Computed values

- orthorhombic MnCaO3 [#62]: LDA (remark: not the ground state; doubtful: the gap is so narrow that the bands may be crossed or inverted) calculated Eg 0.03 eV; vs experiment: optical gap = 1.55 eV (at room temperature, from the onset of optical conductivity)
- CdAs2O6 [P-31m]: HSE06@PBE calculated Eg 3.95 eV
- monoclinic AlInO3 [#12]: TPSS calculated Eg 2.25 eV
- monoclinic ZrZnTl2S4 [#12], +3% biaxial strain in the (001) plane: PBE calculated Eg 0.85 eV
- monoclinic TaPb2BiO6 [#12]: mBJ calculated Eg 2.87 eV
- WMoO6 [Cmcm]: HSE06@PBE calculated Eg 1.51 eV
- chalcopyrite ZnSiP2: HSEsol calculated Eg 1.97 eV; vs experiment: band gap = 2.1 eV (chalcopyrite, earlier experiments on single crystals)
- orthorhombic ordered AgCl0.5Br0.5 [#74]: PBE+D3(BJ) calculated Eg 0.67 eV
- gamma-ZrH: LDA (VWN) calculated Eg 0.00 eV
- monoclinic Sn2GeSeTe2 [#11]: PBE0@PBE (remark: doubtful: the step to a band edge, which was taken from another method's bands, may not hold here) calculated Eg 0.86 eV
- tetragonal TiHgK2Te4 [#121]: HSE06 calculated Eg 2.03 eV
- orthorhombic SnTiBa2O6 [#38], +2.4% uniaxial strain along [001]: AM05 calculated Eg 2.08 eV
- SnSb2Te4, atomically thin sheet: RPBE calculated Eg 0.63 eV
- monoclinic SiCO4 [#5]: LDA calculated Eg 4.75 eV
- rhombohedral ordered Ge0.125Si0.875 [#146], -3% biaxial strain in the (0001) plane: LDA calculated Eg 0.00 eV
- kalsilite (AlKSiO4) [#173], +1% biaxial strain in the (0001) plane: PBE calculated Eg 4.57 eV
- orthorhombic Ni3Fe2Mn [#47]: r2SCAN (remark: doubtful: it relaxed to a cell whose proportions differ from the given one's by over 8%) calculated Eg 0.00 eV
- tetragonal MoCSi [#107], +3% biaxial strain in the (001) plane: optB88-vdW calculated Eg 0.00 eV
- rhombohedral ordered AlSe0.5S0.5 [#160], on the lattice of Ga2SeS: PBE+D3(BJ) calculated Eg 1.04 eV
- C, atomically thin sheet, -2% uniaxial strain in its plane, at right angles to a shortest lattice vector: revPBE calculated Eg 0.00 eV
- Ca3S2Se [P-6m2]: GW (G0W0 from PBE) calculated Eg 3.38 eV
- orthorhombic ordered Ge0.25Si0.75O2 [#42], at 6 GPa: r2SCAN calculated Eg 5.67 eV
- Sr2ZnMoO6 [Fm-3m], -1% uniaxial strain along [001]: HSE03 calculated Eg 3.14 eV; vs experiment: unstrained Sr2ZnMoO6 (I4/m): band gap = 2.7 eV (powder, diffuse reflectance)
- trigonal Sn2Si4C3Ge3 [#156]: r2SCAN+rVV10 calculated Eg 0.00 eV